First-principles data

Q: What does r2SCAN-L give for zinc-blende HgTe?
A: The volume is 36.4 Å³/atom.
As measured, HgTe (F-43m) has a volume of 33.70 Å³/atom (diffraction).

Q: What does PBEsol give for Hf2V2C3 (C2/m)?
A: The volume is 11.9 Å³/atom.

Q: What does rev-vdW-DF2 give for ordered In0.5Al0.5Cl3 (C2) (+1% uniaxial deformation along [100])?
A: The volume is 24.5 Å³/atom.

Q: What does SevenNet-l3i5 (machine-learned potential) give for NaIn2Br3 (C2/c) (C2 order with 56% unlike pairs)?
A: The volume is 35.3 Å³/atom.

Task: estimate the PET-OMat-S (machine-learned potential) result for PdNi6Au2In3 (P3m1).
Answer: volume 15.0 Å³/atom

Q: What does PBEsol give for Ag5Li3 (P4/mmm) (pressure: 6 GPa)?
A: The volume is 15.2 Å³/atom.

Task: estimate the HSE12s result for MnIr2Al4 (R-3m).
Answer: volume 15.1 Å³/atom

Q: What does PET-OMat-S (machine-learned potential) give for ordered Hf0.5Ti0.5TaO4 (P2/m)?
A: The volume is 12.0 Å³/atom.

Q: What does r2SCAN give for Ca2HgO2I2 (C2/m)?
A: The volume is 24.4 Å³/atom.

Task: estimate the r2SCAN result for NiIn4Ag (P4/mmm) (ε_biax = +1% in the (001) plane).
Answer: volume 20.8 Å³/atom

Q: What does PET-OMAD-S+D3(BJ) (machine-learned potential) give for Sc6WO12 (R-3)?
A: The volume is 11.0 Å³/atom.
Measurements on it find a volume of 11.64 Å³/atom (diffraction).

Task: estimate the PBEsol result for TaRuCo2 (I4/mmm) (ε_biax = -1.6% in the (001) plane).
Answer: volume 12.3 Å³/atom

Q: What does PET-OMat-S (machine-learned potential) give for WCu3 (Fm-3m) (-2.4% biaxial strain in the (001) plane)?
A: The volume is 12.8 Å³/atom.

Task: estimate the LDA result for Pb2HfSnO6 (Fm-3m).
Answer: volume 13.5 Å³/atom

Q: What does PET-OMat-S (machine-learned potential) give for ordered Hf0.5Ti0.5Ir2Zn (I-4m2) (ε_biax = +0.8% in the (001) plane)?
A: The volume is 15.2 Å³/atom.

Task: estimate the r2SCAN+D3(BJ) result for CO2-III (pressure: 4 GPa).
Answer: volume 11.4 Å³/atom
Experimentally, CO2 (Pa-3) at ambient pressure has a volume of 14.82 Å³/atom (150 K, diffraction).